Computed values

## ordered HfGe0.5Si0.5O4 [I-4]
GGA-PBE results
remark: doubtful
directional harmonic mean hole mass ⟨1/mh*⟩⁻¹: 1.462 mₑ

## wolframite-type ScTaO4 [P2/c], -1.5% biaxial strain in the (001) plane
BLYP results
calculated band-gap energy: 3.9 eV

## TaWS4, sheet, +4.5% biaxial strain in its plane
GGA-PBEsol results
remark: without LO-TO splitting
top zone-centre optical mode: 390 cm-1

## Ba3BPO7 [P63mc], +0.75% axial strain in the [0001] direction
r²SCAN results
average volume per atom: 16 Å3/atom

## LiAgSn2 [P-3m1], at 0.5 GPa
GGA-PBE results
volume change: -1.828 %

## AuInI4 [R-3m]
PBE+D3(BJ) results
average volume per atom: 34 Å3/atom

## WSiC2 [R3m]
PW91 results
average volume per atom: 12 Å3/atom

## ordered Mg0.5Zn0.5O [P3m1], -3% axial strain along [0001] at fixed cross-section
GGA-PBE results
frequency of the lowest Γ-point optical mode (negative values denote imaginary frequencies): 132.0 cm-1
⟨ε∞⟩: 3.736

## MnTaO2S2 [Pm], under 8 GPa
r²SCAN results
remark: doubtful
average volume per atom: 15 Å3/atom

## ZrGa3 [Pm-3m]
PET-OMAD-S (machine-learned potential) results
average volume per atom: 17 Å3/atom
experiment: ZrGa3 (I4/mmm): volume = 17.21 Å³/atom (diffraction)

## MgHf2O5 [Cmcm], -1.6% axial strain in the [010] direction
GGA-PBEsol results
average volume per atom: 13 Å3/atom

## Ca2HfRuO6 [I4/m]
MACE-MPA-0 (machine-learned potential) results
average volume per atom: 13 Å3/atom

## ThCr2Si2-type BaPd2As2, +2.4% isotropic strain within the (001) plane
revPBE results
calculated band-gap energy: 0.0 eV
experiment: unstrained BaPd2As2 (I4/mmm): band gap = 0 eV (a metal, no gap)

## TiNbGe2 [Cmmm], under 10 GPa
MACE-MPA-0 (machine-learned potential) results
average volume per atom: 16 Å3/atom

## ordered Ga0.5Al0.5P0.5Sb0.5 [P3m1]
PBE+D3(BJ) results
ΔEf: -0.2 eV per atom

## ordered In0.75Ga0.25N [P3m1], +1.6% axial strain in the [0001] direction
GGA-PBE results
elastic strain energy: 2.372 meV per atom
uniaxial stress σ (positive in tension): 3.299 GPa